crystal & symmetry & system & experiment & functional & atomic volume [Å³ per atom] \\
\hline
Ag2AlCrO4 & R-3m & - & - & r2SCAN & 11.4 \\
tetragonal La$_3$Ta$_2$N$_6$ & I4/mmm & - & volume 15.38 Å³/atom (293 K, diffraction) & r2SCAN & 15.2 \\
triclinic Ge$_2$C$_8$F$_7$ & P1 & NM calculation & - & r2SCAN+rVV10 & 11.6 \\
YRh4Cd & F-43m & - & - & r2SCAN & 16.9 \\
orthorhombic GdSn$_3$N$_5$ & Cmcm & - & - & PBE & 13.2 \\
cubic Mg$_2$CoH$_7$ & Fm-3m & - & - & PBE & 6.7 \\
yttrium iron tin oxide Y₂FeSnO₇ & C2/m & - & - & r2SCAN+U & 12.1 \\
Na3LiW2O8 & R-3m & - & - & HSE06 & 13.0 \\
TiGeBr6 & R-3 & - & - & HSE06+D3 & 26.9 \\
barium titanium rhenium oxide Ba₂TiReO₆ & R3̄m & - & - & r2SCAN & 13.7 \\
CaZrNi4 & F-43m & - & - & r2SCAN & 14.2 \\
Ac3Pt5Si & P-62m & - & - & r2SCAN & 24.2 \\